Calculated properties

| Compound | Space group | Theory | Volume [Å3/atom] | measured |
|---|---|---|---|---|
| Sn2CrKO6 | #6 | r2SCAN+U | 15.8 | - |
| hexagonal TiBaO3 | - | DFT-HSE06 | 13.1 | volume = 13.21 Å³/atom (296 K, diffraction) |
| AlBe8Mo3 | #160 | DFT-r2SCAN | 10.3 | - |
| WLiCsO4 | #216 | DFT-r2SCAN | 21.5 | - |
| PrSb2O4I | P4/mmm | DFT-PBE | 18.7 | - |
| Ta3Zr5C8 | #166 | DFT-PBE | 12.3 | - |
| Cs2CaYBr6 | R3m | r2SCAN+rVV10 | 35.7 | - |
| Na2CdO2 | Cc | r2SCAN+U | 14.8 | - |
| RhUC2 | #129 | DFT-r2SCAN | 12.6 | - |
| NaInSn2 | C2221 | DFT-r2SCAN | 30.3 | - |
| KCuN2O6 | #148 | DFT-r2SCAN | 12.8 | - |
| Ti2OF5 | #139 | DFT-r2SCAN | 14.4 | - |